Computed values

* V3Al (space group Pm-3n, cubic), ferromagnetic configuration: DFT-PBEsol N(E) within ~0.2 eV of EF 1.953 states/eV per atom, largest single-site spin moment (m_max) 0.000 μB, degree of spin polarisation around EF -1.57 %
* gray selenium (Se): r2SCAN+rVV10 (remark: doubtful: it relaxed to a cell whose proportions differ from the given one's by over 8%) volume 26.8 Å³ per atom; vs experimental value: volume = 27.26 Å³/atom (diffraction)
* RbKAl2H8 (space group Cmmm): DFT (LDA) computed Eg 1.93 eV
* Pb2ZrTiO6 (space group Amm2), -1% uniaxial strain along [010]: PET-OMat-S (machine-learned potential) volume 14.4 Å³ per atom
* AuBiS2 (space group P-6m2): DFT-PBE volume 28.8 Å³ per atom
* HfZr2S6, free-standing 2D crystal, uniaxially strained in-plane by +0.75%, normal to a shortest lattice vector: DFT-PBE computed Eg 1.01 eV
* NiCuIn2 (space group C2/m, monoclinic): DFT-PBEsol ρ_calc 8.433 g/cm³, mean distance to the closest neighbouring atom 2.593 Å, lattice constant a 10.34 Å, cell length b 8.800 Å, c-axis lattice parameter 5.202 Å, β (conventional cell) 118.6 deg
* TiNbAl6 (space group Cmmm, orthorhombic), -1.5% strain along [100], no Poisson relaxation: DFT-PBEsol N(E) within ~0.2 eV of EF 0.305 states/eV per atom, E_strain 3.596 meV/atom, uniaxial stress (+ tensile, − compressive) -4.910 GPa
* GaBP2 (space group P3m1, trigonal), +1% strain applied along the [0001] axis: DFT-PBE lowest zone-center optical phonon frequency (negative if imaginary) 123.0 cm-1
* B2 MgSc: DFT-PBEsol elastic constant C44 56.61 GPa, isotropic Poisson ratio (VRH) 0.256
* TiVO4 (space group I-4m2, tetragonal), initialized as orthorhombic Pmn2_1: DFT-r2SCAN largest single-site spin moment (m_max) 0.844 μB
* Ga3NPAs (space group P3m1, trigonal): PET-MAD-S 1.6 (machine-learned potential) elastic constant C44 46.18 GPa
* Hf2ZrO6 (space group P-3m1, trigonal): DFT-PBE computed Eg (direct) 3.717 eV
* CaCl2, sheet, +1.5% uniaxial strain in its plane, at right angles to a shortest lattice vector: DFT-PBEsol (remark: doubtful) directionally averaged hole effective mass (harmonic mean) 3.123 m_0
* Pb2AlSbO6 (space group P4/mmm, tetragonal): DFT-PBEsol volume 12.1 Å³ per atom
* TiVC2 (space group R-3m, rhombohedral), at the lattice parameters of TiTaC2: DFT-PBE N(E) within ~0.2 eV of EF 0.485 states/eV per atom, mean magnitude of the group velocity on the Fermi surface 3.653 10⁵ m/s